[HSE06] PdS3Si (C2/m, No. 12), -2.25% [010] uniaxial strain: theoretical VBM–CBM gap = 2.30 eV
[DD-RSH-CAM] Li2GeMoN4 (I-4), +2% biaxial strain in the (001) plane: theoretical VBM–CBM gap = 3.43 eV
[vdW-DF-cx] layered LiMoO2 (R-3m, No. 166): theoretical VBM–CBM gap = 0.00 eV
[rVV10] Zr2SSeTe2 (P3m1), at 1 GPa: theoretical VBM–CBM gap = 0.00 eV
[PBEsol] MgScY2 (P4mm, No. 99): theoretical VBM–CBM gap = 0.00 eV
[r2SCAN] CdMg2O4Zn (R-3m, No. 166), +3% [0001] uniaxial strain: theoretical VBM–CBM gap = 2.19 eV
[LDA] NaO2Ta (P63/mmc, No. 194): theoretical VBM–CBM gap = 1.49 eV
[r2SCAN] Lu2S3 (Fddd): theoretical VBM–CBM gap = 2.02 eV [experiment: Lu2S3 (R-3c): band gap = 3.44 eV (295 K, optical absorption edge)]
[HSE06] CuMoPt2 (P4/mmm, No. 123): theoretical VBM–CBM gap = 0.00 eV
[DD-RSH-CAM] RbSbSr (P4/nmm, No. 129): theoretical VBM–CBM gap = 2.00 eV
[r2SCAN] Hg3ZnSeTe3 (Pmm2): theoretical VBM–CBM gap = 0.00 eV
[HSE06] FeGaRhZr (F-43m, No. 216), under 6 GPa pressure: theoretical VBM–CBM gap = 0.87 eV
[LDA] CSc2Se (P63/mmc, No. 194): theoretical VBM–CBM gap = 0.00 eV
[DD-PBE0] KAsF6 (potassium hexafluoroarsenate(V)) (R-3, No. 148), -1.5% [0001] uniaxial strain: theoretical VBM–CBM gap = 12.41 eV
[HSE06] CuFeNNi2 (P4/mmm, No. 123): theoretical VBM–CBM gap = 0.00 eV
[HSE06] AuNi2Pt3 (P4/mmm, No. 123), under 2.5 GPa pressure: theoretical VBM–CBM gap = 0.00 eV
[PBEsol] GaInN4Y2 (Amm2, No. 38): theoretical VBM–CBM gap = 0.37 eV
[r2SCAN] In4GaP5 (R3m): theoretical VBM–CBM gap = 0.87 eV [experiment: Ga0.2In0.8P (alloy, F-43m): band gap = 1.54 eV (single crystal, 300 K, direct, absorption)]
[mBEEF] Cd2MgS2Te (P3m1, No. 156), under 1.5 GPa pressure: theoretical VBM–CBM gap = 0.87 eV
[HSE06] Ba2CdO3 (Immm, No. 71): theoretical VBM–CBM gap = 2.92 eV
[SCAN] CuNiRu2 (P4mm, No. 99), lattice fixed to that of Ru2PtNi: theoretical VBM–CBM gap = 0.00 eV
[MS-B86bl] Hf2PdPt3 (P4mm, No. 99): theoretical VBM–CBM gap = 0.00 eV
[HISS+SOC] Ag2ZnGeTe4 (I-4): theoretical VBM–CBM gap = 1.07 eV
[rSCAN] CaCsF4Rb (I4mm, No. 107): theoretical VBM–CBM gap = 6.84 eV
[HSE06] CsLiMgTe2 (I-4m2, No. 119): theoretical VBM–CBM gap = 3.25 eV
[HLE17] Ge8Pb3Sn (Pmm2, No. 25), under 1.5 GPa pressure: theoretical VBM–CBM gap = 0.00 eV
[HSE06] HfPdSc2 (P4/mmm, No. 123), lattice fixed to that of Sc2HfCu: theoretical VBM–CBM gap = 0.00 eV
[GW (G0W0 from HSE06)] In3Na3S5Se (P31m, No. 157), under 0.5 GPa pressure: theoretical VBM–CBM gap = 3.28 eV
[r2SCAN+SOC] SrRhGe3 (I4mm), at 2.5 GPa: theoretical VBM–CBM gap = 0.00 eV
[DD-r2SCANH] AuBr2Rb3 (Immm, No. 71): theoretical VBM–CBM gap = 5.19 eV
[HSE06] GaAlN2 (R3m), +1% uniaxial strain along [11-20], other dimensions held: theoretical VBM–CBM gap = 3.92 eV
[HSE06] GeHfO8Si2 (Cmm2, No. 35): theoretical VBM–CBM gap = 4.65 eV